Ni2HfGa (Fm-3m): theory against experiment

### Lattice constant a
| source | value | notes |
|---|---|---|
| OFR2 | 6.001 Å | calculated |
| r²SCAN+D3 | 5.995 Å | calculated |
| HSEsol | 5.983 Å | calculated |
| rVV10 | 6.114 Å | calculated |
| PBE0 | 6.039 Å | calculated |
| HSE06 | 6.041 Å | calculated |
| optB88-vdW | 6.071 Å | calculated |
| RPBE | 6.141 Å | calculated |
| r²SCAN+D4 | 6.01 Å | calculated |
| rev-vdW-DF2 | 6.045 Å | calculated |
| PBEsol | 5.994 Å | calculated |
| PBE | 6.087 Å | calculated |
| r²SCAN | 6.024 Å | calculated |
| LDA | 5.939 Å | calculated |
| lab | 6.045 Å | diffraction |

### Volume
| source | value | notes |
|---|---|---|
| PBE0 | 13.77 Å³/atom | calculated |
| LDA | 13.09 Å³/atom | calculated |
| optB88-vdW | 13.98 Å³/atom | calculated |
| vdW-DF2 | 15.09 Å³/atom | calculated |
| MS2 | 13.44 Å³/atom | calculated |
| r²SCAN | 13.66 Å³/atom | calculated |
| PET-OMat (a learned potential that was trained on PBE), at its own relaxed structure and not DFT's | 13.94 Å³/atom | calculated |
| vdW-DF-cx | 13.58 Å³/atom | calculated |
| HSE06 | 13.78 Å³/atom | calculated |
| revPBE | 14.37 Å³/atom | calculated |
| r²SCAN+rVV10 | 13.52 Å³/atom | calculated |
| r²SCAN+D4 | 13.57 Å³/atom | calculated |
| B3LYP | 14.28 Å³/atom | calculated |
| OFR2 | 13.51 Å³/atom | calculated |
| lab | 13.81 Å³/atom | diffraction |